Computed values

GaP / GGA-PBEsol / G_VRH: 50.29 GPa / polycrystalline Young's modulus (Hill): 126.5 GPa / elastic stiffness c11: 133.7 GPa / elastic stiffness c12: 63.56 GPa / elastic stiffness c44: 64.01 GPa [experimental value: shear modulus 56.5 GPa, Young's modulus 139 GPa (polycrystal, 298 K), C11 143.9 GPa (zinc blende), C12 62.5 GPa (cubic, single crystal), C44 70.47 GPa (single crystal, 300 K)]
Mg2SSe (P-4m2) / r2SCAN+D3(BJ)-ATM / G_VRH: 19.08 GPa / polycrystalline Young's modulus (Hill): 51.41 GPa / elastic stiffness c11: 88.73 GPa / elastic stiffness c12: 30.88 GPa / elastic stiffness c13: 49.22 GPa
trigonal ordered Ta1.5Nb1.5VN4 (P3m1) / MACE-MPA-0 (machine-learned potential) / G_VRH: 123.1 GPa / polycrystalline Young's modulus (Hill): 327.6 GPa / elastic stiffness c11: 554.1 GPa / elastic stiffness c12: 219.3 GPa / elastic stiffness c13: 174.4 GPa / elastic stiffness c33: 652.7 GPa
Ge9Si5 (R3m) / MACE-MPA-0 (machine-learned potential) / G_VRH: 43.02 GPa / polycrystalline Young's modulus (Hill): 108.5 GPa / elastic stiffness c11: 141.7 GPa / elastic stiffness c12: 47.12 GPa / elastic stiffness c13: 39.21 GPa / elastic stiffness c33: 146.8 GPa
Sc4InN5 (I4/m) / PET-OMat-S+D3(BJ) (machine-learned potential) / G_VRH: 139.1 GPa / polycrystalline Young's modulus (Hill): 338.7 GPa / elastic stiffness c11: 376.2 GPa / elastic stiffness c12: 110.2 GPa / elastic stiffness c13: 113.5 GPa / elastic stiffness c33: 372.9 GPa
hexagonal Zr4CdSnC2 (P-6m2) / SevenNet-l3i5 (machine-learned potential) / G_VRH: 48.33 GPa / polycrystalline Young's modulus (Hill): 125.8 GPa / elastic stiffness c11: 181.8 GPa / elastic stiffness c12: 79.82 GPa / elastic stiffness c13: 67.08 GPa / elastic stiffness c33: 162.4 GPa
trigonal Cr5NiTe6 (P-3m1) / PET-OMat-S (machine-learned potential) / G_VRH: 24.16 GPa / polycrystalline Young's modulus (Hill): 62.29 GPa / elastic stiffness c11: 86.66 GPa / elastic stiffness c12: 40.40 GPa / elastic stiffness c13: 33.71 GPa / elastic stiffness c33: 62.49 GPa
monoclinic ordered Hf0.5Zr0.5TaSi2 (Pm) / PET-OMat-S (machine-learned potential) / G_VRH: 101.0 GPa / polycrystalline Young's modulus (Hill): 251.6 GPa
Fe4Co3Pt (Im-3m) / EAM (force field) / G_VRH: 77.54 GPa / polycrystalline Young's modulus (Hill): 208.1 GPa / elastic stiffness c11: 264.3 GPa / elastic stiffness c12: 196.8 GPa / elastic stiffness c44: 133.8 GPa
monoclinic Bi4PO4Cl (C2/m) / MACE-MPA-0 (machine-learned potential) / G_VRH: 22.37 GPa / polycrystalline Young's modulus (Hill): 57.31 GPa
Cd3HgSTe3 (Imm2) / Stillinger-Weber (force field) / G_VRH: 21.27 GPa / polycrystalline Young's modulus (Hill): 55.39 GPa / maximum zone-centre phonon frequency ω_max of the modelled cell: 330.5 cm⁻¹ / E − E(R3m ordering): 0.133 meV/atom / Poisson's ratio (Hill): 0.302 / polycrystalline P-wave velocity: 3.455 km/s
CaF2-type CoSi2 / GFN1-xTB (tight binding) / G_VRH: 43.21 GPa / polycrystalline Young's modulus (Hill): 119.7 GPa / elastic stiffness c11: 216.6 GPa / elastic stiffness c12: 152.0 GPa / elastic stiffness c44: 52.49 GPa [experimental value: Young's modulus 160 GPa, C11 225 GPa (single crystal, 298 K, ultrasonic), C12 138 GPa (single crystal, 298 K, ultrasonic), C44 84 GPa (single crystal, 298 K, ultrasonic)]
cubic Sn3N4 (I-43d) / PET-OMAD-S (machine-learned potential) / G_VRH: 42.04 GPa / polycrystalline Young's modulus (Hill): 109.9 GPa / relative energy vs. the P31c polymorph: 2.60 meV/atom / Poisson's ratio (Hill): 0.308 / H_V (empirical estimate): 6.348 GPa / polycrystalline P-wave velocity: 4.767 km/s [experimental value: Sn3N4 (Fd-3m): nanoindentation hardness 13 GPa (polycrystal, load 0.003 N, nanoindentation); Sn3N4 (γ, spinel, Fd-3m): shear modulus 64 GPa (nanoindentation)]
Pd5NiSi3 (Amm2) / MACE-MPA-0 (machine-learned potential) / G_VRH: 39.60 GPa / polycrystalline Young's modulus (Hill): 110.0 GPa / Poisson's ratio (Hill): 0.389 / polycrystalline P-wave velocity: 4.957 km/s / shear sound speed (polycrystalline): 2.111 km/s / elastic Debye temperature θ_D: 294.7 K
orthorhombic Cs3Cl2Br (Immm) / GGA-PBE / G_VRH: 5.77 GPa / polycrystalline Young's modulus (Hill): 14.86 GPa
zinc-blende BP (F-43m) / GFN1-xTB (tight binding) / G_VRH: 135.0 GPa / polycrystalline Young's modulus (Hill): 317.3 GPa / elastic stiffness c11: 304.5 GPa / elastic stiffness c12: 92.02 GPa / elastic stiffness c44: 158.4 GPa [experimental value: shear modulus 136 GPa, Young's modulus 324 GPa, C11 354 GPa (single crystal, picosecond interferometry at room temperature), C12 100 GPa (zincblende, 298 K, Brillouin scattering), C44 160 GPa (zincblende, 298 K, Brillouin scattering)]
Hg2Zn2S3Se (P3m1) / Stillinger-Weber (force field) / G_VRH: 27.80 GPa / polycrystalline Young's modulus (Hill): 74.54 GPa / elastic stiffness c11: 117.1 GPa / elastic stiffness c12: 58.82 GPa / elastic stiffness c13: 56.14 GPa / elastic stiffness c33: 124.2 GPa
Mg2GeSiN4 (Pc) / PET-OMAD-S (machine-learned potential) / G_VRH: 90.57 GPa / polycrystalline Young's modulus (Hill): 228.9 GPa
CuAu-I ordered InGaAs2 (P-4m2) / vdW-DF (remark: doubtful) / G_VRH: 27.16 GPa / polycrystalline Young's modulus (Hill): 68.20 GPa / elastic stiffness c11: 85.25 GPa / elastic stiffness c12: 19.13 GPa / elastic stiffness c13: 33.72 GPa / elastic stiffness c33: 74.92 GPa
orthorhombic Zn3SeTe2 (C222) / MACE-MPA-0 (machine-learned potential) / G_VRH: 21.69 GPa / polycrystalline Young's modulus (Hill): 56.58 GPa / maximum zone-centre phonon frequency ω_max of the modelled cell: 194.4 cm⁻¹ / E − E(I-4m2 ordering): -4.008 meV/atom
cubic TiNiGe (F-43m), in the unit cell of TiNiSn / GGA-PBEsol / G_VRH: 62.61 GPa / polycrystalline Young's modulus (Hill): 147.9 GPa / elastic stiffness c11: 144.4 GPa / elastic stiffness c12: 43.73 GPa / elastic stiffness c44: 72.43 GPa
PtAg2Cu3 (Cm) / EAM (force field) / G_VRH: 38.81 GPa / polycrystalline Young's modulus (Hill): 106.1 GPa
Hf2CN (P4/mmm) / PET-OMat-S (machine-learned potential) / G_VRH: 175.6 GPa / polycrystalline Young's modulus (Hill): 426.1 GPa / elastic stiffness c11: 473.2 GPa / elastic stiffness c12: 162.7 GPa / elastic stiffness c13: 105.8 GPa / elastic stiffness c33: 534.9 GPa
KH (Fm-3m) / GGA-PBE / G_VRH: 10.65 GPa / polycrystalline Young's modulus (Hill): 25.46 GPa / elastic stiffness c11: 28.75 GPa / elastic stiffness c12: 6.48 GPa / elastic stiffness c44: 10.35 GPa